orthorhombic Fe$_2$MnNi$_7$Pd$_2$ in #25, -0.8% uniaxial strain along [010] | DFT (PBE) | magnetization M: 1.22 μB/atom
luzonite-type Ga$_3$InP$_4$ in #215 | GFN1-xTB (tight binding) | cell volume per atom: 23.1 Å³ per atom
tetragonal Co$_3$Ni$_3$Ru$_2$ in #99, on the lattice of Fe2Co3Ni3 | DFT (PBE) | calculated band-gap energy: 0.00 eV
monoclinic Fe$_2$MnNi in #12 | MEAM (force field) | Hill-averaged shear modulus G$_H$: 52.80 GPa | isotropic Young's modulus in the Voigt–Reuss–Hill (VRH) scheme: 142.7 GPa
orthorhombic Ag$_2$AuCo in #25, on the lattice of IrAuAg2 | LAK | magnetization M: 0.48 μB/atom
tetragonal AlCu$_3$FePd$_3$ in #115 | DFT (PBE) | average DOS within approximately ±0.2 eV of the Fermi level: 0.585 states/eV per atom | electron spin polarization in an energy window around E$_F$: -59.93 % | maximum spin magnetic moment on a single atom: 3.020 Bohr magnetons
monoclinic I$_4$Zr in #13, at 6 GPa | PBE+D3(BJ) | m$_h$* (harmonic average over directions): 0.363 m_0
tetragonal Br$_4$CaSr in #129 | DFT-LDA | m$_h$* (harmonic average over directions): 1.330 m_0
orthorhombic AlCaLiP$_2$ in #47 | PET-MAD-S 1.6 (machine-learned potential) | lowest ω$_{opt}$(Γ) (< 0 if imaginary): 61.34 cm⁻¹
Sc2InAl3Cd3O12 in Cm | SevenNet-0 (machine-learned potential) | Hill-averaged shear modulus G$_H$: 36.94 GPa | isotropic Young's modulus in the Voigt–Reuss–Hill (VRH) scheme: 102.5 GPa | Poisson's ratio (Voigt–Reuss–Hill average): 0.387 | polycrystalline longitudinal elastic wave velocity v$_l$: 6.202 km s⁻¹ | transverse acoustic velocity v$_T$ in polycrystalline form: 2.665 km s⁻¹ | Debye temperature (elastic): 387.5 K
tetragonal IrNiSi$_4$ in #123 | PET-OMat-S (machine-learned potential) | incompressibility: 161 GPa
cubic BaO$_3$Ta in #221 | MACE-MPA-0 (machine-learned potential) | Hill-averaged shear modulus G$_H$: 72.08 GPa | isotropic Young's modulus in the Voigt–Reuss–Hill (VRH) scheme: 188.4 GPa | elastic stiffness constant C$_{11}$: 297.0 GPa | elastic stiffness constant C$_{12}$: 95.17 GPa | elastic stiffness constant C$_{44}$: 57.40 GPa | Poisson's ratio (Voigt–Reuss–Hill average): 0.307
2H-CuScO2 in P63/mmc | DFT (PBEsol) | cell volume per atom: 12.6 Å³ per atom [measured: volume 12.78 Å³/atom (11 K, diffraction)]
trigonal CaP$_2$Zn$_2$ in #164, +1.5% biaxial strain in the (11-20) plane | GLLB-SC | conduction-band effective mass: 0.32 m_0
cubic OSnYb$_3$ in #221 | LAK | cell volume per atom: 21.5 Å³ per atom [measured: volume 22.63 Å³/atom (diffraction)]
tetragonal Al$_{10}$NbTi$_2$W$_3$ in #99, +1.5% biaxial strain in the (110) plane | MS2 | average DOS within approximately ±0.4 eV of the Fermi level: 0.491 states/eV per atom
monoclinic Hf$_2$S$_2$SeTe in #6 | vdW-DF (remark: doubtful: it includes the strain energy of another functional's geometry) | ΔH$_f$: -1.28 eV atom⁻¹
In4AlBN6 in P3m1 | HSE06@PBE | calculated band-gap energy: 1.10 eV
monoclinic SSe$_6$TeW$_4$ in #8, -0.75% biaxial strain in the (100) plane | GFN1-xTB (tight binding) (remark: doubtful) | conduction-band effective mass: 0.55 m_0
tetragonal As$_2$BaCoPt in #119 | PW91 (remark: not the ground state) | magnetization M: 0.27 μB/atom
tetragonal BaO$_6$SrTi$_2$ in #99, +1.5% biaxial strain in the (001) plane | rSCAN | cell volume per atom: 12.6 Å³ per atom
orthorhombic K$_2$Se$_3$ in #36, -3% biaxial strain in the (010) plane | PBE+D3(BJ) (remark: doubtful) | m$_h$* (harmonic average over directions): 1.151 m_0
tetragonal AlCo$_2$Nb in #123 | r2SCAN meta-GGA (remark: doubtful: it includes the strain energy of another functional's geometry) | ΔH$_f$: -0.26 eV atom⁻¹
cubic Cs$_2$F$_6$InRb in #225, -4.5% uniaxial strain along [111] | r2SCANh | calculated band-gap energy: 7.35 eV